Simulation summary

When Pb$_{3}$C$_{2}$O$_{6}$F$_{2}$ (C2) is calculated with r2SCAN+rVV10, the low-frequency dielectric constant is 24.0.
When CoTa$_{2}$B$_{2}$ (P4/mbm) (ISPIN = 1) is calculated with PBE, the calculated density is 13.15 g/cc, the cohesive energy is 7.40 eV/atom and the density of states at the Fermi level is 0.92 per eV per atom.
We ran HSEsol on AuNa$_{2}$P (Cmcm) and found that its calculated minimum direct band gap is 0.73 eV, its calculated E$_{g}$^SOC is 0.57 eV, its calculated density is 5.40 g/cc and its energy above the lowest-energy combination of other phases is -94 meV/atom.
We ran r²SCAN on BiY$_{2}$Sm$_{2}$Sb (I4mm) (remark: 4f moments left out) and found that its net magnetic moment μ is 0.47 μ_B/atom.
When EuTaO4 (C2/c) is calculated with r²SCAN, the calculated density is 8.64 g/cc, the energy above the lowest-energy combination of other phases is -42 meV/atom and the cohesive energy is 6.84 eV/atom.
When Al$_{2}$TiSi (I$\bar{4}$m2) is calculated with r²SCAN, the calculated density is 3.69 g/cc, the energy above the lowest-energy combination of other phases is 17 meV/atom, the cohesive energy is 4.55 eV/atom and the density of states at the Fermi level is 0.22 per eV per atom.
We ran r2SCAN+rVV10 on LiH2PO4 (C2) and found that its atomic volume is 9.6 Å3/atom. When LiH2PO4 (Pna21) is measured, the volume is 10.29 Å³/atom (diffraction).
When Ga$_{2}$Tl$_{7}$Cl$_{11}$ (P1) is calculated with PBE, the net magnetic moment μ is 0.00 μ_B/atom.
We ran r2SCAN+U on MoWF$_{6}$ (Pmna) and found that its site magnetic moment (max.) is 1.74 Bohr magnetons, its magnetisation μ$_{0M}$ is 0.00 T and its E(lowest non-FM order) − E(FM) is -35.4 meV per magnetic atom.
When GeB4O8 (Ccce) is calculated with r2SCAN+rVV10, the atomic volume is 12.8 Å3/atom.
We ran r²SCAN on ScAu2Al (Fm-3m) and found that its calculated density is 11.01 g/cc, its energy above the lowest-energy combination of other phases is 30 meV/atom, its cohesive energy is 4.35 eV/atom and its density of states at the Fermi level is 0.44 per eV per atom.
When ThPbF$_{6}$ (I4$_{1}$/a) is calculated with r2SCAN+rVV10, the atomic volume is 15.9 Å3/atom.